DFT results

Compound; Space group; Case; Functional; Result; lab value
YCuTeS; Pnma; -; r2SCAN+D4; V/N 24.2 Å3/atom; -
Ti2Sr3Ge3O11; Cmmm; -; r²SCAN; computed E_gap 1.76 eV; -
Fe4TmGe2; P42/mnm; -; r²SCAN; "density 8.55 g/cc; ΔE vs. competing phases 61 meV/atom; total density of states (TDOS) at E_F 0.49 per eV per atom"; -
CrI2; P-31m; -; r2SCAN+rVV10; V/N 31.1 Å3/atom; CrI2 (Cmc21): volume 33.43 Å³/atom (diffraction)
epsilon-GaSe; -; -; an optimally tuned hybrid with spin-orbit coupling; computed E_gap 2.21 eV; band gap 2.01 eV (hexagonal layered, 300 K, photoluminescence)
NiV2Br6; Pnnm; -; r2SCAN+rVV10; V/N 23.5 Å3/atom; -
TbPtAs; P63mc; -; r²SCAN; enthalpy of formation -1.39 eV atom⁻¹; -
BaP2N4; Imm2; -; r²SCAN; enthalpy of formation -1.00 eV atom⁻¹; -
WBO3; R-3c; face: (1 0 4); a search for surface states (r2SCAN); "computed energy range of the band gap covered by surface states 0.53 eV; computed in-gap extent of occupied surface states above the bulk VBM 0.00 eV; computed extent of unoccupied surface states into the band gap 0.53 eV"; -
MoF3; Fd-3m; -; r2SCAN+U; enthalpy of formation -2.77 eV atom⁻¹; -
TlMn4As3; P4/mmm; -; r²SCAN; computed E_gap 0.42 eV; -
VF2; P21212; -; r2SCAN+U; "density 4.03 g/cc; ΔE vs. competing phases 16 meV/atom"; VF2 (P42/mnm): density 3.96 g/cm³ (293 K)
WC-type VN; -; -; derived from r2SCAN and from the RPA on formation and cohesion (on PBE's orbitals); shift in formation energy E_f due to the RPA correction 0.19 eV atom⁻¹; -
tetragonal BiLaOS2; -; -; HSE06 with spin-orbit coupling; computed E_gap 0.68 eV; band gap 1.0 eV (tetragonal layered, CeOBiS2 type, powder, diffuse reflectance)
UBaSb3; I4/mmm; -; GGA-PBE; enthalpy of formation -0.34 eV atom⁻¹; -
WNiHg2O6; Imm2; -; r²SCAN; V/N 13.1 Å3/atom; -
HgBaSe2; C2/m; -; r2SCAN+rVV10; V/N 32.8 Å3/atom; HgBaSe2 (Pmc21): volume 30.76 Å³/atom (153 K, diffraction)
rock-salt BaO; Fm-3m; -; HSE; V/N 21.2 Å3/atom; -
corundum-type V2O3; R-3c; -; GGA-PBE; bulk modulus B_0 210 GPa; bulk modulus 171 GPa (karelianite, isothermal, pressure derivative assumed 4, high-pressure XRD)
GaInBi2O6; Cm; -; vdW-DF3-opt2; net magnetic moment μ 0.00 Bohr magnetons per atom; -
PtPdCo2; P4/mmm; -; r²SCAN; "density 13.05 g/cc; ΔE vs. competing phases 46 meV/atom; energy of cohesion 4.86 eV atom⁻¹; total density of states (TDOS) at E_F 0.70 per eV per atom"; -
InMn2LiO4; Cmmm; -; r2SCAN+U; "density 5.58 g/cc; ΔE vs. competing phases 16 meV/atom"; -
YLiCs2Sb2; P-4m2; -; r²SCAN; net magnetic moment μ 0.00 Bohr magnetons per atom; -
ReOs2O6; P42/mnm; -; GGA-PBEsol; net magnetic moment μ 0.00 Bohr magnetons per atom; -
CdKP; P63/mmc; -; r2SCAN+rVV10; V/N 27.1 Å3/atom; -
SnNiMgLi; F-43m; -; r²SCAN; V/N 15.3 Å3/atom; -
SnCoZr; P-62m; -; r²SCAN; "largest atom-resolved magnetic moment 1.32 Bohr magnetons; saturation magnetisation μ_0M_s 0.00 T; absolute spin polarisation at the Fermi level 0.0 %; energy of the lowest non-ferromagnetic order relative to the ferromagnetic state -90 meV per magnetic atom"; -
UGeP; P4/nmm; -; r²SCAN; net magnetic moment μ 0.00 Bohr magnetons per atom; -
CdBaF4; Cmc21; -; r2SCAN0; net magnetic moment μ 0.00 Bohr magnetons per atom; -
(C2H4O)(Br2); Cmcm; -; r2SCAN+D4; density 2.46 g/cc; -
Li2Cd2O3; C2/m; -; r²SCAN; V/N 11.8 Å3/atom; -
NbSnF7; P21/m; -; r²SCAN; net magnetic moment μ 0.00 Bohr magnetons per atom; -